Q: What does RPBE give for Al1 Ga1 Pt1 (space group R-3m, rhombohedral) (on the lattice of AuGaAl)?
A: The density of states within about 0.2 eV of the Fermi energy is 0.390 states/eV per atom.

Q: What does PBE+D3(BJ) give for S4 V1 Zr1 (space group P-3m1, trigonal) (remark: doubtful)?
A: The density of states within about 0.2 eV of the Fermi energy is 0.284 states/eV per atom and the DOS spin polarization near E<sub>F</sub> is 78.61 %.

Task: estimate the GGA-PBEsol result for As3 Cs1 Hg4 (space group P4/mmm, tetragonal) (on the lattice of CsCd4As3).
Answer: density of states within about 0.2 eV of the Fermi energy 0.177 states/eV per atom

Q: What does DFT-LDA give for LaScGe (space group I4/mmm)?
A: The density of states within about 0.2 eV of the Fermi energy is 1.293 states/eV per atom.

Task: estimate the PBE+SOC result for C1 N3 Nb3 Ta1 (space group Pmm2, orthorhombic).
Answer: density of states within about 0.2 eV of the Fermi energy 0.481 states/eV per atom

Task: estimate the rev-vdW-DF2 result for Sn1 Te4 W1 (space group P-6m2, hexagonal).
Answer: density of states within about 0.2 eV of the Fermi energy 0.389 states/eV per atom

Task: estimate the GGA-PBE result for Hf2SiC3 (space group Cm).
Answer: density of states within about 0.2 eV of the Fermi energy 0.339 states/eV per atom

Task: estimate the DFT-LDA result for Pd (space group Fm-3m).
Answer: density of states within about 0.2 eV of the Fermi energy 2.063 states/eV per atom, ⟨v<sub>F</sub>⟩ 3.087 10⁵ m/s, G<sub>H</sub> 55.09 GPa, VRH Young's modulus 153.2 GPa, elastic stiffness c11 270.8 GPa and elastic stiffness c12 212.5 GPa
In experiments on Pd (Fm-3m), the shear modulus is 44 GPa (ultrasonic pulse-echo overlap), the Young's modulus is 121 GPa (fcc, 293 K, dynamic), the C11 is 227.1 GPa (single crystal, 300 K) and the C12 is 176.1 GPa (fcc, 0 K).

Task: estimate the GGA-PBEsol result for C1 Hf2 N2 Zr1 (space group P-3m1, trigonal) (+3% uniaxial strain along [0001], other dimensions held).
Answer: density of states within about 0.2 eV of the Fermi energy 0.273 states/eV per atom, total energy per atom referenced to zero strain 15.06 meV per atom and uniaxial stress (+ tensile, − compressive) 13.49 GPa

Q: What does DFT-LDA give for Mo1 Nb1 (space group Cmmm, orthorhombic)?
A: The density of states within about 0.2 eV of the Fermi energy is 0.588 states/eV per atom and the ⟨v<sub>F</sub>⟩ is 8.177 10⁵ m/s.

Task: estimate the PBEsol+D3(BJ) result for Al5 Cu3 Zn2 (space group Cm, monoclinic).
Answer: density of states within about 0.2 eV of the Fermi energy 0.268 states/eV per atom

Q: What does TPSS give for Si2 Sn1 (space group P-3m1, trigonal)?
A: The density of states within about 0.2 eV of the Fermi energy is 0.312 states/eV per atom.